Calculated properties

Nb (niobium), slab cut parallel to the (001) plane, thickness ≈ 12 Å
functional: DFT-PBE
DOS near E_F (about ±0.2 eV): 1.321 states/eV per atom

Ti3MoAl8 in Amm2
functional: DFT-PBEsol
DOS near E_F (about ±0.4 eV): 0.555 states/eV per atom

(010)-oriented ZrTiFe2H2 surface in Amm2, #38, 9.0 Å slab
functional: DFT-PBE
DOS near E_F (about ±0.2 eV): 0.580 states/eV per atom
spin polarisation near the Fermi level: -35.22 %
largest atomic spin magnetic moment: 2.644 μ_B

CuZn2As2O8 in P-1
functional: DFT-PBEsol
volume per atom: 12 Å³ per atom
measured: volume 12.06 Å³/atom (diffraction)

CuGaI3Br in Cm
functional: vdW-DF-cx
formation enthalpy: -0.7 eV per atom

(010)-oriented InSn surface in C2/m, #12, 6.8 Å slab
functional: DFT-PBE
remark: doubtful: it includes the strain energy of another functional's geometry
γ_surf: 0.3 J/m²

rhombohedral aluminum fluoride, Ni at the Al position, 1/8 substitution
functional: TPSS
total spin moment per cell: 1 μ_B
largest atomic spin magnetic moment: 0.864 μ_B

Pt2GeSi in P4mm, #99, neutral Ge on the Pt site (next to 4 Ge and 2 Si), 32-atom simulation cell
functional: DFT-PBEsol
average outward relaxation of the first-neighbor shell around the defect: 0.041 Å
maximum displacement of a host atom from its unrelaxed position: 0.108 Å